Computed values

DFT (PBEsol) gives VNbN [P4/nmm] an energy of formation of -1.0 eV per atom.

HSEsol gives PdCd [Pm-3m] a volume of 17 Å³ per atom. When PdCd (P4/mmm) is measured, the volume is 16.64 Å³/atom (diffraction).

DFT (PBEsol) gives CuInSe2 [P3m1] (remark: without LO-TO splitting) a top optical phonon of 225 cm⁻¹. In experiments on CuInSe2 (I-42d), the highest zone-centre phonon is 212 cm⁻¹ (unpolarised far-infrared reflectivity).

DFT (PBEsol) gives BeLiSb [P6_3mc] a lowest optical phonon at the zone centre (negative if imaginary) of 93.49 cm⁻¹, a mean lattice thermal conductivity at 300 K of 11.99 W/(m K), a lattice thermal conductivity across the c axis at 300 K of 10.57 W/(m K) and a mean lattice thermal conductivity at 300 K with a single isotope of each element of 12.34 W/(m K).

DFT (r2SCAN) predicts that Cu3La4Ge [Pmm2] (+0.8% biaxial strain in the (001) plane) has a volume of 25 Å³ per atom.

hybrid DFT (HSE06) predicts that Bi3GaAl2Rb3H3 [R3] (+3% uniaxial strain along [1-100], other dimensions held) (remark: without LO-TO splitting) has a top optical phonon of 1596 cm⁻¹.

DFT (r2SCAN) predicts that Mg3Ba3AsP2H3 [R3] (remark: without LO-TO splitting) has a top optical phonon of 994 cm⁻¹.

PET-OMAD-S (machine-learned potential) gives InTi3Si2 [P4/mmm] a bulk modulus of 127 GPa.